Calculated properties

Task: estimate the HSEsol result for Al3 As2 P1 [I-4m2].
Answer: calculated E_gap 2.03 eV

Q: What does r²SCAN-L give for CuAlTe2 (copper aluminium ditelluride) [R3m]?
A: The volume per atom is 27.7 Å³ per atom.

Q: What does rVV10 give for ordered CrIn0.5Ga0.5O4 [Imm2]?
A: The net magnetization is 0.17 μB per atom.

Q: What does B3LYP give for Be1 Se2 Zn1 [Pmn2_1]?
A: The calculated E_gap is 3.84 eV.

Q: What does DFT-PBEsol give for Al2 C1 Te1 [I-42d]?
A: The CBM effective mass is 0.29 m_e.

Task: estimate the PET-OMat-S (machine-learned potential) result for Al3 Ir4 Ti1 [I4/mmm].
Answer: volume per atom 14.2 Å³ per atom

Task: estimate the DFT-PBEsol result for Ag1 La1 Lu4 S8 [R3m].
Answer: volume per atom 24.5 Å³ per atom

Q: What does sX-LDA give for A-type yttrium sesquioxide (shear strain of +5.4% between the [0001] and [11-20] directions)?
A: The calculated E_gap is 5.47 eV.
When unstrained Y2O3 (cubic, Ia-3) is measured, the band gap is 5.6 eV.

Task: estimate the DFT-PBEsol result for La1 Ni2 Si1 [R-3m].
Answer: DOS near EF (about ±0.2 eV) 0.707 states/eV per atom and average Fermi velocity 4.233 10⁵ m/s

Task: estimate the DFT-r2SCAN result for Cu3 O4 Zn1 [Pmm2].
Answer: DOS near EF (about ±0.2 eV) 0.230 states/eV per atom, spin polarization ratio near the Fermi energy 13.67 % and maximum atom-resolved spin moment 0.594 Bohr magnetons

Task: estimate the DFT-PBEsol result for Cl6 Cs1 In1 Sr1 [P312].
Answer: CBM effective mass 0.80 m_e

Q: What does DFT-PBEsol give for Zn3V2O8 (trizinc divanadate) [P-1] (at p = 15 GPa)?
A: The calculated E_gap is 2.01 eV.
Experiment gives Zn3V2O8 (Cmce) at ambient pressure a band gap of 2.96 eV (powder, UV-vis absorption edge with integrating sphere).

Task: estimate the DFT-r2SCAN result for Ga (elemental gallium) [R-3m] (at p = 3 GPa).
Answer: cell parameter a 6.879 Å, mass density 5.618 g/cm3, nearest-neighbor distance averaged over all atoms 2.477 Å, shortest Ga–X distance (X in the first shell) 2.369 Å, first-shell Ga bond distance (max.) 2.644 Å and volumetric change -4.889 %
When Ga (Cmce) at ambient pressure is measured, the density is 5.904 g/cm³ (near STP).

Task: estimate the AM05 result for AgNb3O8 [C2/c].
Answer: calculated Eg^dir 2.052 eV

Task: estimate the CHGNet 0.3.0 (machine-learned potential) result for ordered Pd4Te0.5S0.5 [P-4] (-2.4% biaxial (001) strain at constant perpendicular cell length) (remark: without LO-TO splitting).
Answer: highest Γ-point phonon frequency 265 cm-1

Q: What does PET-OMat-S (machine-learned potential) give for Ca1 S2 Sc1 [R-3m]?
A: The C44 is 61.90 GPa, the Voigt-Reuss-Hill Poisson ratio ν_VRH is 0.241, the longitudinal sound speed in the polycrystalline material is 6.696 km/s, the transverse elastic wave velocity in the polycrystal is 3.911 km/s and the Debye temperature (elastic) is 474.8 K.

Task: estimate the PET-OMat-S (machine-learned potential) result for Ba1 Ge1 Mg4 Si2 [P4/mmm].
Answer: volume per atom 23.3 Å³ per atom

Q: What does LDA+SOC give for Ir1 La6 O12 [R-3]?
A: The net magnetization is 0.13 μB per atom.

Q: What does DFT-PBEsol give for Li4Se3S [P3m1] (+3.6% shear strain between [0001] and [11-20])?
A: The elastic strain energy is 0.709 meV per atom and the shearing stress (τ) is 0.346 GPa.

Task: estimate the DFT-r2SCAN result for SrInSn [P63mc].
Answer: ΔEf -0.52 eV/atom

Q: What does LMBJ give for Al1 O2 S1 Y1 [P4mm] (remark: doubtful)?
A: The hole effective mass (harmonic mean over directions) is 1.012 m_e.

Q: What does rVV10 give for Se2 Te4 Zr3 [P-3m1]?
A: The lowest optical-branch frequency at the BZ center (negative for an imaginary mode) is 21.18 cm-1.

Q: What does DFT-r2SCAN give for TaB [Cmcm] (+0.8% biaxial strain in the (001) plane)?
A: The first-shell Ta bond distance (max.) is 2.588 Å and the ε⊥ (normal to the (001) plane) is -0.465 %.

Q: What does HSE06@PBE give for AlSbO4 (aluminium antimonate) [I-4]?
A: The calculated E_gap is 5.03 eV.